{"formula": "NaAlGe", "sg": "P4/nmm", "xc": "SCAN", "lattice constant a [Å]": 4.140, "lattice constant c [Å]": 7.308, "experiment": "a = 4.163, c = 7.415 Å (anti-PbFCl type, tetragonal, XRD)"}